Simulation summary

Calculations on trigonal Mg1 Se2 Zn1 (P3m1, No. 156) with WC yield a volume per atom of 25.0 Å³ per atom.
With B3LYP, we obtain for CdIn2O4 (P-42m) a calculated min. direct gap of 2.353 eV.
Calculations on tetragonal rutile VO2 (+2% uniaxial strain along [110]) with DFT-PBEsol yield a near-Fermi-level density of states (DOS, window half-width ≈ 0.2 eV) of 0.526 states/eV per atom, an electron spin polarization in an energy window around EF of 76.90 %, a largest local spin magnetic moment μ_spin of 0.865 Bohr magnetons, a strain energy per atom of 5.471 meV atom⁻¹ and a σ (uniaxial, tension positive) of 8.818 GPa.
Calculations on Rb2TeO3 (P321) (+1.5% biaxial strain in the (0001) plane, other dimensions held) with PET-OMAD-S (machine-learned potential) yield a min. optical phonon freq. at Γ (imag. as negative) of 47.01 cm-1.
Calculations on ZrWSe2Te2 (P3m1) with DFT (LDA) yield an E_f of -0.57 eV atom⁻¹.
With DFT-r2SCAN, we obtain for orthorhombic Au3 Cu5 (Cmmm, No. 65) (-1.2% biaxial strain in the (001) plane) an a of 7.385 angstrom, a unit cell dimension b of 7.629 angstrom, a c-axis length of 3.898 angstrom, a mass per unit volume of 13.74 g/cm^3, an average nearest-neighbor distance of 2.620 angstrom and a shortest bond length from Cu to its first coordination sphere of 2.587 angstrom.
With PET-OMat-S (machine-learned potential), we obtain for cubic Cu1 Fe1 Hf2 (Fm-3m, No. 225) a volume per atom of 16.1 Å³ per atom.
With rev-vdW-DF2, we obtain for monoclinic Ge5 S2 Sn1 Te4 (Cm, No. 8) (+2% uniaxial strain along [100]) a calculated bandgap of 0.32 eV.
With PET-OMat-S (machine-learned potential), we obtain for cubic Cu2 In1 Ta1 (Fm-3m, No. 225) (+1% biaxial strain in the (110) plane) (remark: without LO-TO splitting) a highest-frequency Γ mode without LO–TO splitting of 178 cm-1.
With PET-MAD-S 1.6 (machine-learned potential), we obtain for trigonal F2 H1 Na3 (P-3m1, No. 164) a min. optical phonon freq. at Γ (imag. as negative) of 122.2 cm-1.
With PET-OMAD-S (machine-learned potential), we obtain for monoclinic As1 Ga1 In1 P1 (Cc, No. 9) a volume per atom of 23.9 Å³ per atom.
Calculations on In3Ga2P4Sb (R3m) (+1.6% biaxial strain in the (0001) plane) with DFT-HSE06 yield a calculated bandgap of 0.00 eV.
Calculations on orthorhombic Ba5 S1 Se4 (Immm, No. 71) with DFT-PBEsol (remark: without LO-TO splitting) yield a highest-frequency Γ mode without LO–TO splitting of 191 cm-1.
Calculations on tetragonal Fe2 P1 (I4/mcm, No. 140) with WC yield a near-Fermi-level density of states (DOS, window half-width ≈ 0.2 eV) of 0.667 states/eV per atom, an electron spin polarization in an energy window around EF of -34.14 % and a largest local spin magnetic moment μ_spin of 1.510 Bohr magnetons. Experimentally, Fe2 P1 (P-62m) has an ordered moment of 2.2 μB (for Fe, the largest, at the site with five P neighbours, by neutron diffraction).
Calculations on tetragonal Mo1 Ru1 Ta1 V1 (P4mm, No. 99) with optB88-vdW yield a near-Fermi-level density of states (DOS, window half-width ≈ 0.2 eV) of 0.489 states/eV per atom and a ⟨vF⟩ of 3.491 10⁵ m/s.
Calculations on hexagonal Ga2 Pt3 Sr1 (P6/mmm, No. 191) with DFT-PBEsol yield a C33 of 278.0 GPa, a C44 of 60.59 GPa, a ħω_p (directional average) of 5.620 eV, a basal-plane Drude plasma energy ħω_p of 3.141 eV, a c-axis Drude plasma frequency of 8.661 eV and a ⟨ρλ⟩ (orientational average) of 15.50 10⁻¹⁶ Ω m².
Calculations on pyrite-type SiO2 (at 1.5 GPa) with DFT-PBEsol yield a min. optical phonon freq. at Γ (imag. as negative) of 322.0 cm-1, a mean clamped-ion dielectric constant of 4.051, a mean long-wavelength refractive index of 2.013 and a birefringence (ne − no) of 0.000. Measurements on SiO2 (amorphous) at ambient pressure find a refractive index of 1.46 (glass). Measurements on SiO2 (phase not stated) at ambient pressure find a size of the birefringence of 0.009. Measurements on SiO2 (α-quartz, P3121) at ambient pressure find an electronic permittivity of 2.4.
With DFT-PBEsol, we obtain for rhombohedral Ni1 Ta2 V3 (R-3m, No. 166) an incompressibility of 219 GPa.
With DFT-PBEsol, we obtain for tetragonal Li1 S2 Y1 (P4/mmm, No. 123) an E_f of -1.85 eV atom⁻¹.
Calculations on monoclinic Cu2 Hg1 S2 Se1 Sn1 Te1 (Cm, No. 8) with DFT-r2SCAN yield a volume per atom of 24.3 Å³ per atom.
With HISS, we obtain for orthorhombic Pb1 Sn1 (Pmna, No. 53) a near-Fermi-level density of states (DOS, window half-width ≈ 0.2 eV) of 0.102 states/eV per atom.
With DFT-PBEsol, we obtain for B2AlP2As (I-4m2) an incompressibility of 124 GPa.
Calculations on cubic Hg3 Mg1 Te4 (P-43m, No. 215) with WC yield a maximum zone-centre phonon frequency ω_max of the modelled cell of 247.7 cm-1 and a ΔH_mix relative to HgTe (F-43m) and MgTe (F-43m) of 14.16 meV atom⁻¹.
Calculations on trigonal Ni1 Ru2 (P-3m1, No. 164) with DFT-r2SCAN yield a resistivity ρ at 300 K of 15.9 μΩ·cm.